Computed values

| Compound | Space group | System | Theory | Remark | Result | experimental value |
|---|---|---|---|---|---|---|
| Nb12MnIr3 | Fm-3, #202 | double counting: fixed, bands: r2scan, kelvin: 600 | r²SCAN+DMFT at 600 K with a fixed double counting, paramagnetic | - | DMFT bandgap E_g in the PM phase 0.0 eV; DFT+DMFT mass enhancement factor 1.12; linear specific-heat coefficient γ (DMFT, per f.u.) 20.3 mJ/(mol K²); largest dynamically screened local magnetic moment along a single axis in the paramagnetic phase (DMFT) 0.40 μ_B; maximum DMFT instantaneous local moment √⟨m_z²⟩ 2.14 μ_B | - |
| ThCo2 | Cmmm | - | DFT-r2SCAN | - | total magnetic moment per atom 0.00 μ_B/atom | - |
| Ca2SnPF3 | P1, #1 | - | DFT-r2SCAN | - | ΔE_f -2.50 eV/atom | - |
| InGeSb | Pnma, #62 | start: r²SCAN | G0W0's levels and their symmetry (from r²SCAN, with HSE06's spin-orbit coupling) | - | classification margin from one-shot GW 0.49 eV; E_inv (G0W0, negative for inverted bands) -0.60 eV | - |
| FeRh3PdAl5 | P4mm, #99 | - | DFT-r2SCAN | - | maximum magnetic moment on an individual atom 1.31 μ_B; spontaneous magnetization 0.00 T; absolute spin polarisation at the Fermi level 0.00 %; energy by which FM order is favored over the best competing order -129.9 meV per magnetic atom | - |
| Ba2FeNi2N2 | Cmce | - | DFT-r2SCAN | - | cell volume per atom 19.9 Å³ per atom | - |
| TiSn3O5 | C2/c, #15 | - | r²SCAN+rVV10 | - | ΔE_f -2.05 eV/atom | - |
| rutile RuO2 | - | - | r²SCAN+rVV10 | - | ΔE_f -1.24 eV/atom | formation enthalpy -72.8 kcal/mol, or -1.05 eV/atom (298 K) |
| Mn2Ir4Al3 | I4/mmm, #139 | - | DFT-r2SCAN | - | crystallographic density D_x 12.99 g cm⁻³; atomization energy per atom 5.91 eV/atom; density of states at the Fermi energy 0.139 per eV per atom | - |
| Y3WN5 | P21/m, #11 | - | DFT-r2SCAN | - | total magnetic moment per atom 0.00 μ_B/atom | - |
| Sc2Se3 | Fddd, #70 | - | DFT-r2SCAN | - | total magnetic moment per atom 0.00 μ_B/atom | - |
| Cr4InGeC2(10-14) | P63/mmc, #194 | - | DFT-r2SCAN | - | specific surface energy 1.61 J/m² | - |
| CuAlS2 | P-42m | - | DFT-r2SCAN | - | cell volume per atom 20.4 Å³ per atom | CuAlS2 (I-42d): volume 18.57 Å³/atom (diffraction) |
| Fe2Si | P-3m1, #164 | - | DFT-r2SCAN | - | maximum magnetic moment on an individual atom 2.83 μ_B; spontaneous magnetization 0.00 T; absolute spin polarisation at the Fermi level 0.00 %; energy by which FM order is favored over the best competing order -27 meV per magnetic atom | - |
| ZrTi3Cr2Mn6(11-21) | P3m1, #156 | - | DFT-r2SCAN | - | specific surface energy 2.04 J/m² | - |
| Fe4Ni3PtSi16 | P4/mmm, #123 | - | DFT-r2SCAN | - | direction-averaged CLTE at 300 K (full QHA with r2SCAN) 9.2 ppm/°C; fraction of the positive contribution to thermal expansion canceled by modes with negative Grüneisen parameters at 300 K (r2SCAN) 0.00 % | - |
| Lu3RhO6(110) | Ia-3, #206 | - | r²SCAN+rVV10 | - | specific surface energy 1.75 J/m² | - |
| ZrTi2Ni3As | P4/nmm, #129 | - | DFT-r2SCAN | the magnetic order is undecided | maximum magnetic moment on an individual atom 0.48 μ_B; spontaneous magnetization 0.00 T; absolute spin polarisation at the Fermi level 0.00 %; energy by which FM order is favored over the best competing order -1 meV per magnetic atom | - |
| K2Na3B3 | P4/mmm, #123 | - | DFT-r2SCAN | - | cell volume per atom 30.9 Å³ per atom | - |
| Y2PtSe5 | C2/m, #12 | - | r²SCAN+rVV10 | - | crystallographic density D_x 5.85 g cm⁻³; decomposition energy (negative if stable) 172 meV/atom; atomization energy per atom 4.90 eV/atom | - |
| IrV2O5 | P1, #1 | - | r²SCAN+U | - | crystallographic density D_x 7.31 g cm⁻³; decomposition energy (negative if stable) 144 meV/atom | - |
| MgFe3Ni3P4 | P-6m2, #187 | - | DFT-r2SCAN | - | cell volume per atom 11.9 Å³ per atom | - |
| Cu3WO5 | Aem2, #39 | - | r²SCAN+U | - | ΔE_f -1.27 eV/atom | - |
| Rb12GaGe4VS18 | Cm, #8 | - | r²SCAN+rVV10 | - | crystallographic density D_x 3.10 g cm⁻³; atomization energy per atom 3.65 eV/atom | - |
| NbPdS3 | Pmc21 | - | r²SCAN+rVV10 | - | total magnetic moment per atom 0.00 μ_B/atom | - |
| BeF2 | P21/c, #14 | - | r²SCAN0 | - | ΔE_f -3.60 eV/atom | BeF2 (quartz type, P3121): formation enthalpy -1026.8 kJ/mol (298 K) |
| HfGe4Bi5 | P-3m1, #164 | - | r²SCAN+rVV10 | - | ΔE_f 0.07 eV/atom | - |
| HgBeSe2 | I-42d, #122 | light: 638, lifetime: 1, gap: HSE06, bands: semilocal | HSE06, with r²SCAN's spin-orbit correction | - | calculated band gap E_g in the photovoltaic cell 1.82 eV | - |
| NiRh2Pd2CdZn4 | P4/mmm, #123 | - | DFT-r2SCAN | - | modulus of elasticity in shear 65 GPa; modulus of elasticity in tension 172 GPa | - |
| MgZrAs2Se6 | C2/m | - | r²SCAN+rVV10 | - | crystallographic density D_x 5.15 g cm⁻³; decomposition energy (negative if stable) 43 meV/atom; atomization energy per atom 3.81 eV/atom | - |
| Na2NiAlO4 | Imma, #74 | - | DFT-HSE06 | - | calculated band-gap energy 2.10 eV | - |
| CuAl3O5 | P-1, #2 | - | DFT-r2SCAN | - | crystallographic density D_x 4.43 g cm⁻³; decomposition energy (negative if stable) 38 meV/atom; atomization energy per atom 6.02 eV/atom | - |